DFT results

Formula	Symmetry	Case	lab value	Method	Remark	Result
Ti<sub>4</sub>FeRh	P4/mmm, tetragonal	-1.5% uniaxial strain along [110]	-	DFT (LDA)	-	D(E) averaged from about 0.2 eV below to about 0.2 eV above E<sub>F</sub> 0.864 states/eV per atom
BaSrHfS<sub>4</sub>	Cmmm, orthorhombic	+1% biaxial strain in the (001) plane	-	PET-MAD-S 1.6 (machine-learned potential)	-	energy difference ΔE with respect to the unstrained lattice 1.756 meV per atom; half-trace of the in-plane stress tensor (compression negative) 1.031 GPa
Pt<sub>3</sub>Ni<sub>3</sub>Ge<sub>4</sub>	Cm, monoclinic	at 2.5 GPa	-	DFT (r2SCAN)	-	lattice parameter a 11.79 Å; b-axis lattice constant 3.352 Å; unit-cell parameter c 7.272 Å; calculated density 12.15 g/cm3; avg. NN distance r<sub>NN</sub> 2.429 Å; d<sub>min</sub>(Pt–first shell) 2.432 Å
Li8TeSe3O16	P2	-	-	DFT-PBEsol	doubtful	hole effective mass m<sub>h</sub>* harmonically averaged over directions 3.213 m0
Cd<sub>2</sub>Hg<sub>2</sub>SeTe<sub>3</sub>	P3m1, trigonal	-	-	AK13	-	CBM effective mass 0.08 m0
hcp Co	P63/mmc	spins up-up-down-down	Co (P63/mmc): ordered moment 1.71 μB (powder, for Co)	SOGGA	-	D(E) averaged from about 0.4 eV below to about 0.4 eV above E<sub>F</sub> 1.548 states/eV per atom; max. atomic spin moment m<sub>s</sub> 1.363 Bohr magnetons; energy referenced to the solution from a parallel initial spin alignment 114.7 meV per Co atom
Ru3CoPt2Ni2	Pmmm	-	-	DFT-PBEsol	-	enthalpy of formation 0.1 eV atom⁻¹
Cd2ZnS2Te	P3m1	-	-	HSE12s	-	computed E<sub>g</sub>^dir 0.573 eV
U<sub>3</sub>O<sub>8</sub>	P-31m, trigonal	+1.8% shear strain between [1-100] and [11-20]	-	DFT-PBEsol	-	max. atomic spin moment m<sub>s</sub> 0.756 Bohr magnetons; energy difference ΔE with respect to the unstrained lattice 0.992 meV per atom; shearing stress 1.330 GPa
C<sub>2</sub>H<sub>6</sub>Cd	P2<sub>1</sub>/c, monoclinic	at 2 GPa	-	rVV10	-	lowest Γ-point phonon frequency excluding acoustic modes (imaginary reported as negative) 35.55 1/cm
Rh₂Si₂U	I4/mmm, No. 139	(110) in-plane biaxial strain of +3.6%	unstrained Rh2Si2U (ThCr2Si2 type, I4/mmm): ordered moment 1.95 μB (for U)	DFT (r2SCAN)	-	D(E) averaged from about 0.4 eV below to about 0.4 eV above E<sub>F</sub> 0.545 states/eV per atom; max. atomic spin moment m<sub>s</sub> 2.411 Bohr magnetons
Sc<sub>4</sub>BAs<sub>2</sub>	I4/mmm, tetragonal	-	-	DFT (r2SCAN)	-	D(E) averaged from about 0.2 eV below to about 0.2 eV above E<sub>F</sub> 0.598 states/eV per atom
CoPd<sub>5</sub>	R32, rhombohedral	-	-	DFT-PBEsol	-	lattice parameter a 4.684 Å; unit-cell parameter c 13.31 Å; calculated density 11.64 g/cm3; avg. NN distance r<sub>NN</sub> 2.697 Å; d<sub>min</sub>(Co–first shell) 2.704 Å; longest Co bond length in the first coordination shell 2.709 Å
C<sub>5</sub>H<sub>13</sub>N<sub>3</sub>O<sub>3</sub>	P-1, triclinic	+1% biaxial strain in the (001) plane	-	rVV10	doubtful: the cell isn't fully relaxed	CBM effective mass 8.11 m0
OsRuFe2P4	Pm	-	-	DFT (r2SCAN)	doubtful	D(E) averaged from about 0.2 eV below to about 0.2 eV above E<sub>F</sub> 0.242 states/eV per atom; DOS spin polarization near E<sub>F</sub> -16.04 %
LiCaLuF<sub>6</sub>	P3, trigonal	+0.8% uniaxial strain along [1-100]	-	DFT-PBEsol	-	computed bandgap energy 7.6 eV